Computed values

Crystal, Space group, Functional, Remark, Result, experimental value
SrCuO2, Cmcm, r2SCAN+U, -, largest atomic moment 0.58 μB; magnetisation 0.00 T; lead of parallel spins over the best other order -158 meV per magnetic atom, -
rubidium ferrite, P4_12_12, r2SCAN+U, -, largest atomic moment 3.67 μB; magnetisation 0.00 T; lead of parallel spins over the best other order -337 meV per magnetic atom, "RbFeO2 (Pbca): ordered moment 3.925 μB (for Fe, neutron powder diffraction)"
K2Cu3(SeO3)4, P-1, r2SCAN+U, -, largest atomic moment 0.71 μB; magnetisation 0.00 T; lead of parallel spins over the best other order -15 meV per magnetic atom, -
Sc2Co, I4/mcm, r2SCAN meta-GGA, -, largest atomic moment 0.87 μB; magnetisation 0.00 T; size of the spin polarisation at Fermi level 0.00 %, -
MnSiN2, Pca21, r2SCAN meta-GGA, -, largest atomic moment 3.86 μB; magnetisation 0.00 T; lead of parallel spins over the best other order -309 meV per magnetic atom, -
Ti2TaSb, Ama2, r2SCAN+rVV10, -, largest atomic moment 0.65 μB; magnetisation 0.27 T; size of the spin polarisation at Fermi level 33 %; lead of parallel spins over the best other order 5 meV per magnetic atom, -
CoNiSi, C2/m, r2SCAN meta-GGA, -, largest atomic moment 0.87 μB; magnetisation 0.00 T; size of the spin polarisation at Fermi level 0.00 %; lead of parallel spins over the best other order -35 meV per magnetic atom, -
La3Lu5Pd4, Pmm2, r2SCAN meta-GGA, the magnetic order is undecided, largest atomic moment 0.18 μB; magnetisation 0.02 T; size of the spin polarisation at Fermi level 6 %; lead of parallel spins over the best other order 0.0 meV per magnetic atom, -
Fe2Co7Al2B8, I-4m2, r2SCAN meta-GGA, -, largest atomic moment 1.57 μB; magnetisation 0.35 T; size of the spin polarisation at Fermi level 19 %; lead of parallel spins over the best other order 9 meV per magnetic atom, -
MoBO4, I4_1/amd, r2SCANh, -, largest atomic moment 0.55 μB; magnetisation 0.00 T; lead of parallel spins over the best other order -63 meV per magnetic atom, -
Fe4CoRh, P3m1, r2SCAN meta-GGA, -, largest atomic moment 3.11 μB; magnetisation 2.26 T; size of the spin polarisation at Fermi level 8 %; lead of parallel spins over the best other order 150 meV per magnetic atom, -
HgNiPtO4, P4122, r2SCAN+U, -, largest atomic moment 1.69 μB; magnetisation 0.00 T; lead of parallel spins over the best other order -3 meV per magnetic atom, -
La4Bi2Mn2O4Te, I4/mmm, HSE06 hybrid DFT, -, largest atomic moment 4.39 μB; magnetisation 0.00 T, -
TiNbO4, I-4m2, r2SCAN meta-GGA, the magnetic order is undecided, largest atomic moment 0.40 μB; magnetisation 0.11 T; size of the spin polarisation at Fermi level 79 %; lead of parallel spins over the best other order 6.2 meV per magnetic atom, -
Mg2FeGaAl2O8, P222_1, r2SCAN+U, -, largest atomic moment 4.02 μB; magnetisation 0.00 T; lead of parallel spins over the best other order -7 meV per magnetic atom, -
RaNiO(O2), P2_1/m, HSE06 hybrid DFT, -, largest atomic moment 1.68 μB, -
Cs5Tl3Ni8Cr12O48, P1, r2SCAN+U, the magnetic order is undecided, largest atomic moment 1.70 μB; magnetisation 0.04 T; lead of parallel spins over the best other order -1 meV per magnetic atom, -
Ti7Pd9Sb9, C2, r2SCAN meta-GGA, the magnetic order is undecided, largest atomic moment 0.84 μB; magnetisation 0.02 T; size of the spin polarisation at Fermi level 22 %, -
Ta6CoSb, Pm-3, r2SCAN meta-GGA, -, largest atomic moment 1.73 μB; magnetisation 0.00 T; size of the spin polarisation at Fermi level 0.00 %; lead of parallel spins over the best other order -13 meV per magnetic atom, -
V5CN4, P-6m2, r2SCAN meta-GGA, the magnetic order is undecided, largest atomic moment 0.19 μB; magnetisation 0.08 T; size of the spin polarisation at Fermi level 29 %; lead of parallel spins over the best other order 0.0 meV per magnetic atom, -
Ru3V2O10, P4_2/mnm, r2SCAN meta-GGA, -, largest atomic moment 0.85 μB; magnetisation 0.00 T; size of the spin polarisation at Fermi level 78 %, -
SrV10O15, Cmce, r2SCAN+U, the magnetic order is undecided, largest atomic moment 1.73 μB; magnetisation 0.00 T; lead of parallel spins over the best other order -58 meV per magnetic atom, -
Mn3Ta2O8, I4_1/a, r2SCAN+U, -, largest atomic moment 4.30 μB; magnetisation 0.00 T; lead of parallel spins over the best other order -20 meV per magnetic atom, -
CdMn7In16O32, C2, r2SCAN+U, the magnetic order is undecided, largest atomic moment 4.23 μB; magnetisation 0.08 T; lead of parallel spins over the best other order -13 meV per magnetic atom, -